First-principles data

tetragonal Sn3STe2 (I4/mmm, no. 139), at the lattice parameters of Ge3STe2 by DFT (r2SCAN) -> mean nearest-neighbour (NN) spacing 2.802 Å, mean distance d_avg of the 6 nearest atoms from the Sn site 2.908 Å
B20 RuGe by DFT-PBEsol -> formation energy -0.33 eV atom⁻¹
monoclinic ordered Ta0.5Nb0.5P (Pc, no. 7), (001)-plane biaxial strain: -0.75% by SevenNet-0 (machine-learned potential) -> elastic strain energy 1.886 meV atom⁻¹, average in-plane normal stress (+ tensile, − compressive) -2.494 GPa
paraelectric lithium tantalate by SevenNet-0 (machine-learned potential) -> lowest q = 0 optical phonon frequency ν_opt (minus sign if imaginary) -169.9 cm^-1
monoclinic indium germanate, -1.2% [001] uniaxial strain by DFT-PBEsol -> volume 13.0 Å³ per atom; vs experimental value: unstrained In2Ge2O7 (C2/m): volume 12.54 Å³/atom (diffraction)
thortveitite (scandium disilicate) (C2/m, no. 12), +3% equibiaxial strain in (001), other strain components zero by DFT (LDA) -> computed smallest valence-to-conduction band gap at the same k-point 4.112 eV
Ti2CoCu (P4/mmm), -2% biaxial strain in the (100) plane by DFT-PBE -> net magnetic moment μ 0.07 Bohr magnetons per atom
monoclinic BeCdMg2S4 (Cm, no. 8) by DFT-PBEsol -> lowest q = 0 optical phonon frequency ν_opt (minus sign if imaginary) 54.61 cm^-1, average high-frequency dielectric constant 4.981, n_avg (long-wavelength limit, mean over directions) 2.232
orthorhombic NbTi2N3 (Cmcm, no. 63) by DFT (LDA) (remark: doubtful: it includes the strain energy of another functional's geometry) -> formation energy -1.91 eV atom⁻¹
hexagonal ordered AlSe0.5S0.5 (P-6m2, no. 187) by PBE+D3(BJ) -> unit-cell parameter a 3.636 Å, cell length c 15.99 Å, density 2.994 g/cc, mean nearest-neighbour (NN) spacing 2.382 Å, shortest center-to-vertex distance in the S coordination polyhedron 2.337 Å, distance from S to its farthest first-shell neighbor 2.337 Å
Fe2OSe (R-3m), on the lattice of Fe2OS by DFT-PBEsol -> net magnetic moment μ 1.44 Bohr magnetons per atom
Lu3V3C5 (P63/mmc) by DFT-PBE -> volume 13.2 Å³ per atom
monoclinic MoNbO4 (C2/m, no. 12), (010)-plane biaxial strain: +1.2% by DFT (LDA) -> electronic density of states near the Fermi level (within about 0.4 eV) 0.322 states/eV per atom
orthorhombic iridium monosilicide (IrSi) (Pmmn, no. 59), under 8 GPa by DFT-PBE -> computed Eg 0.00 eV
ordered Cd0.5Mg0.5Cl2, nanosheet, under an in-plane biaxial strain of +1.6% by PBE+D3(BJ) -> EA 3.81 eV
trigonal NiMn2O3 (P-3m1, no. 164) by DFT (r2SCAN) -> net magnetic moment μ 0.00 Bohr magnetons per atom
cubic tungsten trisulphide (WS3) (Pm-3m, no. 221), (111)-plane biaxial strain: +2.4% by DFT (r2SCAN) (remark: without LO-TO splitting) -> top zone-centre optical mode 346 cm^-1
monoclinic Ga2B3N3P2 (Cm, no. 8) by GLLB-SC -> conduction-band effective mass 0.44 m₀
orthorhombic ordered Mg0.75Zn0.25S (Cmmm, no. 65), under 6 GPa by DFT-PBEsol -> H − H(R-3m) 3.47 meV atom⁻¹
trigonal In2B5AlN8 (P3m1, no. 156), (0001)-plane biaxial strain: +2% by DFT-PBE -> electronic density of states near the Fermi level (within about 0.4 eV) 0.042 states/eV per atom, elastic strain energy 8.634 meV atom⁻¹, average in-plane normal stress (+ tensile, − compressive) 8.147 GPa
cubic perovskite STO, (001)-plane biaxial strain: +3% by DFT-PBEsol -> density 4.936 g/cc, mean nearest-neighbour (NN) spacing 2.124 Å, shortest center-to-vertex distance in the Sr coordination polyhedron 2.775 Å, distance from Sr to its farthest first-shell neighbor 2.837 Å, strain along the (001) plane normal -1.598 %; vs experimental value: unstrained SrTiO3 (Pm-3m): density 5.13 g/cm³ (specific gravity)
cubic cesium germanium triiodide by DFT-PBEsol -> Poisson's ratio (Hill) 0.250, polycrystalline longitudinal sound velocity 2.816 km/s, shear sound speed (polycrystalline) 1.625 km/s, Debye characteristic temperature from elastic data 157.5 K
orthorhombic calcium titanium oxide by DFT (r2SCAN) -> computed smallest valence-to-conduction band gap at the same k-point 2.891 eV; vs experimental value: smallest direct gap 3.5 eV (orthorhombic perovskite, Gamma-Gamma, approximate)
rhombohedral Ni3Pt3Mg8Si2 (R32, no. 155) by DFT-PBE -> net magnetic moment μ 0.00 Bohr magnetons per atom